r²SCAN+rVV10 run on CuTa2S4 [#156] finished: compression modulus = 73 GPa
DFT-r2SCAN run on CoNiGa2 [#225] finished: compression modulus = 172 GPa
DFT-r2SCAN run on DyTi2Ga4 [I4/mmm] finished: compression modulus = 103 GPa
DFT-r2SCAN run on FeRh6B3 [#8] finished: compression modulus = 245 GPa
DFT-r2SCAN run on ZrTi2Ga4 [I4/mmm] finished: compression modulus = 124 GPa
DFT-r2SCAN run on Co3N [P6322] finished: compression modulus = 203 GPa
r²SCAN+U run on orthorhombic LaFeO3 finished: compression modulus = 176 GPa; vs experiment: bulk modulus 170 GPa (powder, 290 K, high-pressure neutron diffraction to 5.5 GPa)
r²SCAN+rVV10 run on Ca5Bi2Se2S6 [#164] finished: compression modulus = 46 GPa
DFT-r2SCAN run on CaGaGeH [#156] finished: compression modulus = 57 GPa
DFT-r2SCAN run on Li3SrCuN2 [#109] finished: compression modulus = 72 GPa
DFT-r2SCAN run on full-Heusler Co2TiSn finished: compression modulus = 172 GPa
r²SCAN+rVV10 run on α-Si3N4 finished: compression modulus = 241 GPa; vs experiment: bulk modulus 248 GPa (α, polycrystal)
DFT-r2SCAN run on Mg3(BO3)2 [Pnnm] finished: compression modulus = 136 GPa
DFT-r2SCAN run on Rh2ZrGa [I4/mmm] finished: compression modulus = 197 GPa
r²SCAN+rVV10 run on beta-TeI [#12] finished: compression modulus = 15 GPa
r²SCAN+rVV10 run on BiO2 [#15] finished: compression modulus = 93 GPa